We ran r2SCAN meta-GGA on CaP3O8F [P21] and found that its net magnetization is 0.00 μB/atom. When Ba2PtAg [Pmn21] is calculated with r2SCAN meta-GGA, the net magnetization is 0.00 μB/atom. We ran r2SCAN meta-GGA on ZnMg2As2 [P3m1] and found that its net magnetization is 0.00 μB/atom. When TaLi3Te4 [P-43m] is calculated with r²SCAN+rVV10, the net magnetization is 0.00 μB/atom. When CaGaSi [I41md] is calculated with r2SCAN meta-GGA, the net magnetization is 0.00 μB/atom. When BaNaH3 [R-3c] is calculated with DFT (PBE), the net magnetization is 0.00 μB/atom. We ran r2SCAN meta-GGA on Ga3RuSc [Pm-3m] and found that its net magnetization is 0.00 μB/atom. We ran r2SCAN meta-GGA on LiSbO3 [R-3] and found that its net magnetization is 0.00 μB/atom. When Tl2S [P-3m1] is calculated with HSE06+D3, the net magnetization is 0.00 μB/atom. We ran DFT (PBE) on CuZrAs2 [P4/nmm] and found that its net magnetization is 0.00 μB/atom. When SmRuSi [P4/nmm] is calculated with r2SCAN meta-GGA (remark: 4f moments left out), the net magnetization is 0.00 μB/atom. In experiments on it, the saturation moment per atom is 0.05 μB (magnetization). When Be4LaCsN4 [P4/nbm] is calculated with r²SCAN+rVV10, the net magnetization is 0.00 μB/atom.